DFT results

With MACE-MPA-0+D3(BJ) (machine-learned potential), we obtain for tetragonal PbSrTi2O6 (#99) (remark: without LO-TO splitting) a highest optical phonon frequency at Γ of 792 cm⁻¹.

Calculations on hexagonal Cu3Sn (#194) (-1.5% strain applied along the [1-100] axis) with GGA-PBEsol (remark: doubtful: the k-mesh, or the interpolation on it, may be too coarse; without LO-TO splitting) yield a highest optical phonon frequency at Γ of 228 cm⁻¹.

Calculations on trigonal Li2RhInO4 (#164) with MACE-MPA-0 (machine-learned potential) (remark: without LO-TO splitting) yield a highest optical phonon frequency at Γ of 788 cm⁻¹.

With SevenNet-l3i5 (machine-learned potential), we obtain for Sn2GeSi5 (P3m1) (remark: without LO-TO splitting) a highest optical phonon frequency at Γ of 401 cm⁻¹.

With PET-OMat-S (machine-learned potential), we obtain for tetragonal W2MoO9 (#123) (remark: without LO-TO splitting) a highest optical phonon frequency at Γ of 945 cm⁻¹.

Calculations on rhombohedral KCu3O2 (#166) with SevenNet-l3i5 (machine-learned potential) (remark: without LO-TO splitting) yield a highest optical phonon frequency at Γ of 526 cm⁻¹.

Calculations on InGaPSb (Pmm2) (-2.4% biaxial strain in the (001) plane, other dimensions held) with GGA-PBE (remark: without LO-TO splitting) yield a highest optical phonon frequency at Γ of 307 cm⁻¹.

With GGA-PBE, we obtain for tetragonal ordered Ga0.5Al0.5P (#115) (ε_biax = +0.5% in the (001) plane) (remark: without LO-TO splitting) a highest optical phonon frequency at Γ of 421 cm⁻¹.

With SevenNet-0 (machine-learned potential), we obtain for orthorhombic ordered Ba0.5Sr0.5Al4 (#65) (+1.6% strain applied along the [100] axis) (remark: without LO-TO splitting) a highest optical phonon frequency at Γ of 295 cm⁻¹.

Calculations on tetragonal Pb2AlNbO6 (#123) with PET-OMat-S (machine-learned potential) (remark: without LO-TO splitting) yield a highest optical phonon frequency at Γ of 684 cm⁻¹.

Calculations on tetragonal ordered In0.5Sc0.5N (#123) with GGA-PBEsol (remark: without LO-TO splitting) yield a highest optical phonon frequency at Γ of 510 cm⁻¹.

In experiments on unstrained InAs (F-43m), the highest zone-centre phonon is 216.3 cm⁻¹ (Raman line scan). With GGA-PBEsol, we obtain for zinc-blende InAs (F-43m) (+4.5% shear strain between [001] and [110]) (remark: without LO-TO splitting) a highest optical phonon frequency at Γ of 212 cm⁻¹.

With r²SCAN, we obtain for gamma′-Ni3Al (Pm-3m) (remark: without LO-TO splitting) a highest optical phonon frequency at Γ of 347 cm⁻¹.

Calculations on trigonal Mo4GaCP2 (#164) with SevenNet-0 (machine-learned potential) (remark: without LO-TO splitting) yield a highest optical phonon frequency at Γ of 585 cm⁻¹.

With PET-OMAD-S (machine-learned potential), we obtain for purple gold (AuAl2) (remark: without LO-TO splitting) a highest optical phonon frequency at Γ of 260 cm⁻¹.

With GGA-PBE, we obtain for rhombohedral Pb2SnTiO6 (#160) (ε_biax = -1% in the (0001) plane) (remark: without LO-TO splitting) a highest optical phonon frequency at Γ of 756 cm⁻¹.